We ran DFT (PBEsol) on SnGe2O6(001) (C2/c) (slab thickness = 5.3 Å) and found that its electron affinity is 5.76 eV. We ran mBJ on Sr4MgZnB4O12 (C2/m) (remark: doubtful) and found that its hole mass (harmonic mean over directions) is 1.711 m_e. We ran rVV10 on lithium at a substitutional site in fcc Cu (substitution level 1/27) and found that its density of states within about 0.4 eV of the Fermi level is 0.288 states/eV per atom. When a neutral boron-on-phosphorus antisite in wurtzite BP (36-site supercell) is calculated with rVV10 (remark: doubtful), the net spin moment of the cell is 0.226 μB and the largest spin moment on one atom is 0.020 μB. We ran DFT (LDA) on Sc2InN3 (Immm) (remark: doubtful) and found that its hole mass (harmonic mean over directions) is 0.572 m_e. Experimentally, ZrS2 (1T octahedral layered, P-3m1) has a band gap of 1.68 eV. We ran hybrid DFT (HSE06) on ZrS2 (Pca2_1) and found that its calculated band gap is 1.78 eV. When AlInGa2P3As (Pm) is calculated with DFT (PBE), the volume is 23.1 Å³/atom. When sodium incorporated on the silver sublattice in silver subfluoride (Ag2F) (Na doping level: 25%) is calculated with DFT (r2SCAN), the lattice constant a is 3.037 Å, the lattice constant c is 5.712 Å, the mean distance from the doped site to its 3 nearest neighbours is 2.130 Å and the change in volume per atom is 2.576 %. When the (11-20) surface of In2AlAs2Sb (P3m1) (8.6 Å film) is calculated with DFT (PBE), the ionization potential is 4.85 eV. When a two-dimensional structure of MgAu2SiS4 (Pmn2_1) (1 ML) is calculated with HSE06@PBE (remark: doubtful: the step to a band edge, which was taken from another method's bands, may not hold here), the ionization potential is 5.80 eV. Experimentally, bulk Ag2Se (P212121) has a band gap of 0.15 eV. When Ag2Se(100) (Cmcm) (slab thickness = 9.0 Å) is calculated with HSE06@PBE, the calculated band gap is 1.36 eV. When ZrHf5C2N4 (C2/m) is calculated with PET-MAD-S 1.6 (machine-learned potential), the transverse speed of sound in a polycrystal is 3.554 km/s and the elastic Debye temperature is 510.0 K. When a sheet of InAlSTe2 is calculated with DFT (PBEsol) (remark: doubtful), the work function is 5.51 eV. We ran DFT (PBE) on MnFe2Ni(110) (Pmmm) (slab thickness = 4.1 Å) and found that its mean distance to the nearest neighbour is 2.424 Å, its distance between the film's outermost nuclei is 3.411 Å and its shortest distance between two atoms is 2.385 Å. When tungsten incorporated on the tantalum sublattice (site 2 of 2) in KLiTa2O6 (R3) (substitution level 1/8) is calculated with PW91, the calculated widest gap near the Fermi level is 1.894 eV and the calculated gap between filled and empty levels is 0.000 eV. When AuAlTe2(11-20) (P3m1) (slab thickness = 4.4 Å) is calculated with DFT (r2SCAN), the electron affinity is 3.52 eV.